Computed values

Q: What does DD-RSH-CAM give for Te-site As (AsTe) (next to 6 Li and 3 Na) in NaLiTe [P-62m] (1 out of 9)?
A: The calculated largest eigenvalue gap in the neighborhood of the Fermi level is 2.178 eV, the M$_{tot}$ per cell is 1 μ_B and the largest atomic spin magnetic moment is 0.303 μ_B.

Q: What does HSE06 hybrid DFT give for O-site Se (SeO) in scheelite-type BaWO$_{4}$ (6.25% Se-doped)?
A: The calculated largest eigenvalue gap in the neighborhood of the Fermi level is 4.283 eV and the calculated electronic gap between occupied and empty levels is 4.283 eV.

Task: estimate the r2SCAN+D4 result for AgSbO$_{3}$ [C2/m].
Answer: calculated largest eigenvalue gap in the neighborhood of the Fermi level 0.615 eV and calculated electronic gap between occupied and empty levels 0.615 eV
In the lab, AgSbO3 (ilmenite, R-3) shows a band gap of 2.5 eV (ceramic, 300 K, spectroscopic ellipsometry).

Q: What does PBEsol+SOC give for GeS$_{2}$ [P4$_{2}$/nmc]?
A: The calculated largest eigenvalue gap in the neighborhood of the Fermi level is 1.081 eV and the calculated electronic gap between occupied and empty levels is 1.081 eV.
In the lab, GeS2 (phase not stated) shows a band gap of 3.4 eV.

Q: What does HSE06 hybrid DFT give for Br substituting for Cl in In4ClI3 [Cmmm] (1 in 4)?
A: The calculated largest eigenvalue gap in the neighborhood of the Fermi level is 1.704 eV and the calculated electronic gap between occupied and empty levels is 1.704 eV.

Q: What does r2SCAN meta-GGA give for O-site S (SO) in BaBi$_{2}$O$_{6}$ [P-31m] (1 out of 18)?
A: The calculated largest eigenvalue gap in the neighborhood of the Fermi level is 1.344 eV and the calculated electronic gap between occupied and empty levels is 1.344 eV.
As measured, undoped BaBi2O6 (P-31m) has an optical gap of 2.6 eV (diffuse reflectance).

Q: What does LC-ωPBE give for In substituting for Mg in MgV2O6 [C2/c] (1 in 4)?
A: The calculated largest eigenvalue gap in the neighborhood of the Fermi level is 4.746 eV, the M$_{tot}$ per cell is 1 μ_B and the largest atomic spin magnetic moment is 0.358 μ_B.

Task: estimate the PBEsol0 result for antifluorite Mg$_{2}$Ge.
Answer: calculated largest eigenvalue gap in the neighborhood of the Fermi level 1.102 eV and calculated electronic gap between occupied and empty levels 1.102 eV
When it is measured, the band gap is 0.55 eV (cubic).

Task: estimate the DD-PBE0 result for Cd-site Zn (ZnCd) in CdAt$_{2}$ [C2/m] (1 out of 12).
Answer: calculated largest eigenvalue gap in the neighborhood of the Fermi level 2.109 eV and calculated electronic gap between occupied and empty levels 2.109 eV

Q: What does HSE06 hybrid DFT give for CaMg2AsSb [P3m1]?
A: The calculated largest eigenvalue gap in the neighborhood of the Fermi level is 1.572 eV and the calculated electronic gap between occupied and empty levels is 1.572 eV.

Task: estimate the DFT-LDA result for Cs$_{3}$LaI$_{6}$ [P4$_{2}$/m].
Answer: calculated largest eigenvalue gap in the neighborhood of the Fermi level 3.245 eV and calculated electronic gap between occupied and empty levels 3.245 eV

Task: estimate the HSE06 hybrid DFT result for I substituting for Se (next to 4 Cd) in Cd2ZnS2Se [R3] (1 in 4).
Answer: calculated largest eigenvalue gap in the neighborhood of the Fermi level 1.586 eV and calculated electronic gap between occupied and empty levels 0.000 eV

Task: estimate the HISS+SOC result for Bi2O2Se [I4/mmm].
Answer: calculated largest eigenvalue gap in the neighborhood of the Fermi level 1.207 eV and calculated electronic gap between occupied and empty levels 1.207 eV

Q: What does r2SCANh give for MgCu2SiS4 [Pmn21]?
A: The calculated largest eigenvalue gap in the neighborhood of the Fermi level is 2.922 eV and the calculated electronic gap between occupied and empty levels is 2.922 eV.
In experiments on MgCu2SiS4 (Pmn21), the band gap is 3.2 eV (orthorhombic).

Q: What does sX-LDA give for a neutral S monovacancy (VS) (site 2 of 2) in HgGa$_{2}$S$_{2}$Se$_{2}$ [P1] (35-atom supercell)?
A: The calculated largest eigenvalue gap in the neighborhood of the Fermi level is 1.951 eV and the calculated electronic gap between occupied and empty levels is 1.951 eV.

Q: What does DD-r2SCANH give for Mo$_{4}$Se$_{5}$Te$_{3}$ [Pm]?
A: The calculated largest eigenvalue gap in the neighborhood of the Fermi level is 1.153 eV and the calculated electronic gap between occupied and empty levels is 1.153 eV.